Computed values

Formula & Space group & System & Theory & Remark & E$_{f}$ [eV/atom] & measured \\
\hline
GeHfO$_{4}$ & P$\bar{4}$m2, No. 115 & - & SCAN & - & -2.62 & - \\
ThSi2 & Fm-3m & - & DFT-PBEsol & - & 0.21 & ThSi2 (I41/amd): formation enthalpy -167 kJ/mol (give or take 0.021, by direct synthesis calorimetry) \\
HfO$_{7}$RuSr$_{3}$ & I4mm, No. 107 & - & DFT-r2SCAN & doubtful: it includes the strain energy of another functional's geometry & -2.92 & - \\
8H-CSi & - & started as P63mc (form 1) & PET-OMat-S (machine-learned potential) & - & -0.26 & CSi (phase not stated): formation enthalpy -65.3 kJ/mol (298 K, marked uncertain) \\